Simulation summary

Formula & Symmetry & Case & Functional & Remark & Result & experimental value \\
\hline
CuSrSi & P-6m2 & - & OFR2 & - & DOS within ~0.2 eV of E$_F$ 0.556 states/eV per atom; average band velocity magnitude at E$_F$ 5.176 10⁵ m/s & - \\
CuAgGa2Br8 & C2 & - & GGA-PBEsol & - & lowest Γ-point phonon frequency excluding acoustic modes (imaginary reported as negative) 25.82 cm-1; average ε$_∞$ 3.840; static refractive index n(0) averaged over directions 1.960 & - \\
Mg$_4$KSb$_3$ & R-3m & - & PBEsol+D3 & - & lowest Γ-point phonon frequency excluding acoustic modes (imaginary reported as negative) 54.66 cm-1 & - \\
Pt$_2$RbKCs$_2$C$_4$ & Cm & -1% (010) biaxial strain & HSE & - & cell volume per atom 27.4 Å³/atom & - \\
WZ AlAs & - & - & HSE & doubtful: it includes the strain energy of another functional's geometry & E$_{form}$ -0.64 eV atom⁻¹ & AlAs (F-43m): formation enthalpy = -116.32 kJ/mol (298.15 K) \\
NaCl & Cmcm & with the lattice vectors of InCl & HSE06@PBE & - & calculated bandgap energy 5.24 eV & unstrained NaCl (phase not stated): band gap = 8.5 eV (approximate, exciton absorption not clearly separated, optical absorption) \\
PtSSe & R-3m & sheared by +3.6% between the [1-100] and [0001] axes & rVV10 & without LO-TO splitting & ω$_{max}$(Γ) 310 cm-1 & - \\
YFI2 & P63/mmc & -3% biaxial strain in the (11-20) plane & HSE06+D3 & without LO-TO splitting & ω$_{max}$(Γ) 312 cm-1 & - \\
Ag$_3$Ni$_2$ & R-3m & - & HSE & - & DOS within ~0.2 eV of E$_F$ 0.232 states/eV per atom; spin polarisation in the vicinity of the Fermi level -3.94 % & - \\
AlGa$_3$N$_3$Sb & R3m & - & GGA-PBEsol & - & lowest Γ-point phonon frequency excluding acoustic modes (imaginary reported as negative) 30.09 cm-1 & - \\
Al$_5$In$_2$As$_4$P$_3$ & R3m & - & r²SCAN & - & calculated minimum direct band gap 1.681 eV & - \\
GaMo$_2$ & I4/mmm & - & GGA-PBEsol & - & cell volume per atom 15.0 Å³/atom & - \\
MoV & Imma & - & optB88-vdW & - & DOS within ~0.2 eV of E$_F$ 0.729 states/eV per atom; average band velocity magnitude at E$_F$ 5.088 10⁵ m/s & - \\
ZnGeP2 & P-4m2 & - & r²SCAN & - & cell volume per atom 19.8 Å³/atom & ZnGeP2 (I-42d): volume = 20.05 Å³/atom (diffraction) \\
BiPtS & P2$_1$3 & - & GGA-PBEsol & - & bulk modulus 113 GPa & - \\
Ga$_3$AgSc$_2$ & P3m1 & - & GGA-PBEsol & - & DOS within ~0.2 eV of E$_F$ 0.320 states/eV per atom; G$_H$ 55.05 GPa; Hill-averaged Young's modulus 137.4 GPa; elastic stiffness constant C$_{11}$ 174.0 GPa; elastic stiffness constant C$_{12}$ 81.06 GPa; elastic stiffness constant C$_{13}$ 47.79 GPa & - \\
2H-YCuO2 & P63/mmc & - & r²SCAN & - & cell volume per atom 15.3 Å³/atom & - \\
CdPt5As & P4/mmm & - & r²SCAN & - & lowest Γ-point phonon frequency excluding acoustic modes (imaginary reported as negative) 65.61 cm-1 & - \\
VFeRhPt & Pmmm & +0.5% uniaxial strain along [001] & r²SCAN & doubtful; without LO-TO splitting & ω$_{max}$(Γ) 219 cm-1 & - \\
CaTeO$_4$ & P2/c & - & GGA-PBEsol & - & cell volume per atom 13.1 Å³/atom & CaTeO4 (Pna21): volume = 16.87 Å³/atom (293 K, diffraction) \\
CdCN$_2$ & I-4m2 & - & GGA-PBEsol & - & E$_{form}$ 0.08 eV atom⁻¹ & - \\
Pb2Be4S3Se3 & P3m1 & on the lattice of Hg2Be4S3Se3 & HISS+SOC & - & calculated bandgap energy 0.51 eV & - \\
NiHfP & P-6m2 & +2.4% (0001) biaxial strain & GGA-PBEsol & - & cell volume per atom 14.4 Å³/atom & - \\
MoNb$_3$CN$_2$ & Immm & - & r²SCAN & - & cell volume per atom 11.8 Å³/atom & - \\
GaCoLa$_2$ & R3m & - & PBEsol+DMFT & - & calculated bandgap energy 0.00 eV & - \\
Rh$_3$V$_2$Mg & P4/mmm & - & PET-OMat-S (machine-learned potential) & - & elastic stiffness constant C$_{44}$ 87.14 GPa; polycrystalline Poisson's ratio ν (Hill average) 0.299; speed of sound (longitudinal, polycrystalline) 5.411 km/s; shear sound speed (polycrystalline) 2.896 km/s; elastic-constant Debye temperature T$_D$ 396.5 K & - \\
Pb$_2$Mo & I4/mcm & - & DFT-LDA & - & DOS within ~0.4 eV of E$_F$ 0.529 states/eV per atom; highest Γ-point phonon frequency of the simulation cell 196.5 cm-1 & - \\
SnAl$_2$Co$_2$Si & Imma & - & GGA-PBEsol & - & speed of sound (longitudinal, polycrystalline) 6.014 km/s; shear sound speed (polycrystalline) 3.358 km/s; elastic-constant Debye temperature T$_D$ 454.1 K & - \\
TaTiVSi6 & Fmm2 & - & PET-OMAD-S (machine-learned potential) & - & cell volume per atom 13.7 Å³/atom & - \\
In$_2$Pt$_2$CdMg & P-4m2 & - & BEEF-vdW & - & cell volume per atom 22.7 Å³/atom & - \\
Al$_2$P & P-3m1 & - & PET-OMat-S (machine-learned potential) & - & cell volume per atom 17.1 Å³/atom & - \\
Al$_4$NAs$_3$ & Amm2 & - & GFN1-xTB (tight binding) & doubtful: it relaxed to a cell whose proportions differ from the given one's by over 8% & lowest Γ-point phonon frequency excluding acoustic modes (imaginary reported as negative) 13.52 cm-1 & - \\